Computed values

compound; space group; system; measured; theory; remark; result
Al6SbAs5; R3, no. 146; -; -; HSE06 hybrid DFT; -; volume 24 Å³/atom
MnVSe3; P21/m, no. 11; (001)-plane biaxial strain: +2.25%, cell clamped out of plane; -; r2SCAN+rVV10; -; "mean distance to the nearest neighbour 2.496 Å; shortest distance from Mn to its first shell of neighbours 2.480 Å; longest distance from Mn to its first shell of neighbours 2.606 Å"
Ni3AgSn3; Cm, no. 8; -; -; MACE-MPA-0 (machine-learned potential); -; bulk modulus 87 GPa
C7H8O2Te; P-1, no. 2; external pressure of 2 GPa; -; rVV10; doubtful: two programs disagree under rVV10; hole mass (harmonic mean over directions) 1.814 m_e
Co2Cu7Sn3; P3m1, no. 156; -; -; SevenNet-0 (machine-learned potential); -; "elastic constant C11 161.9 GPa; elastic constant C12 121.2 GPa; elastic constant C13 103.8 GPa; elastic constant C33 176.9 GPa; elastic constant C44 6.29 GPa"
Ta5Mn4Ni; P4/mmm, no. 123; +2% biaxial strain parallel to (001); -; DFT (PBEsol); -; calculated band gap 0.0 eV
Cs2LiCrF6; P-3m1, no. 164; -; -; PBE0-1/3; -; net moment 0.3 μB/atom
ordered Mg0.5Zn0.5Te; Pmn21, no. 31; uniaxial [100] strain of +3%, laterally clamped; -; r2SCAN meta-GGA; -; "energy relative to the unstrained cell 5.984 meV/atom; uniaxial stress, positive in tension 2.001 GPa"
YAg; Cmcm, no. 63; -; -; PET-OMat-S (machine-learned potential); -; lowest optical phonon at the zone centre (negative if imaginary) 85.75 cm⁻¹
IrCu4Ag; P3m1, no. 156; ε_[11-20] = +1%, uniaxial; -; HSE06 hybrid DFT; -; calculated band gap 0.0 eV
ZnHg4Se2Te3; I-4m2; -; -; DFT (PBEsol); -; energy of formation -0.2 eV/atom
magnesium titanate perovskite; Pnma, no. 62; -; "MgTiO3 (R-3): Debye temperature = 687 K (from elastic constants, from the density and sound velocities measured by Liebermann); MgTiO3 (ilmenite structure, R-3): longitudinal speed of sound = 8.38 km/s (polycrystal), transverse speed of sound = 4.49 km/s (polycrystal)"; MACE-MPA-0+D3(BJ) (machine-learned potential); -; "shear modulus (Hill average) 109.9 GPa; Young's modulus (Hill average) 277.2 GPa; Poisson's ratio (Hill average) 0.261; longitudinal speed of sound in a polycrystal 9.192 km/s; transverse speed of sound in a polycrystal 5.224 km/s; elastic Debye temperature 804.9 K"
Li3MoO3Cl3; R3, no. 146; -; -; PET-OMAD-S (machine-learned potential); -; "elastic constant C11 13.92 GPa; elastic constant C12 68.58 GPa; elastic constant C13 12.31 GPa; elastic constant C33 78.49 GPa; elastic constant C44 -7.19 GPa"
NbTiSn2Se8; C2/m; -; -; OFR2; -; density of states within about 0.4 eV of the Fermi level 0.421 states/eV per atom
Cd2ZnSSe2; Cmc21; +1.2% uniaxial strain along [100]; -; r2SCAN meta-GGA; -; volume 26 Å³/atom
FePdS2; P-6m2, no. 187; -; -; HISS; -; net moment 0.8 μB/atom
ZnNbVO6; Cm, no. 8; ε_[100] = -2%, uniaxial; -; HSE06 hybrid DFT; -; calculated band gap 4.0 eV
Ga2Se3S2; Cm, no. 8; -; -; DFT-LDA; -; energy of formation -0.5 eV/atom
Sc3SiS2; Immm, no. 71; -; -; HSE06 hybrid DFT; -; density of states within about 0.2 eV of the Fermi level 0.234 states/eV per atom
Ba2AgNiSb2; P-6m2, no. 187; -; -; DFT (PBEsol); -; "elastic constant C13 29.63 GPa; elastic constant C33 65.80 GPa; elastic constant C44 26.67 GPa; largest spin moment on one atom 0.159 μB; Poisson's ratio (Hill average) 0.293; longitudinal speed of sound in a polycrystal 3.587 km/s"
Sc6N; P-31m, no. 162; -; -; MACE-MPA-0 (machine-learned potential); -; "elastic constant C44 21.74 GPa; Poisson's ratio (Hill average) 0.271; longitudinal speed of sound in a polycrystal 5.616 km/s; transverse speed of sound in a polycrystal 3.146 km/s; elastic Debye temperature 377.2 K"
211 MAX phase vanadium aluminum carbide; -; (10-10)-plane biaxial strain: +2.25%, cell clamped out of plane; unstrained V2AlC (MAX phase, P63/mmc): band gap = 0 eV (a metal, no gap); r2SCAN meta-GGA; -; calculated band gap 0.0 eV
V3S5Se; P3m1, no. 156; -; -; DFT-LDA; -; "density of states within about 0.2 eV of the Fermi level 0.841 states/eV per atom; spin polarisation near the Fermi level -18.37 %; largest spin moment on one atom 0.492 μB"
CaTiF5; C2/c; -; -; HSE06 hybrid DFT; -; calculated band gap 3.3 eV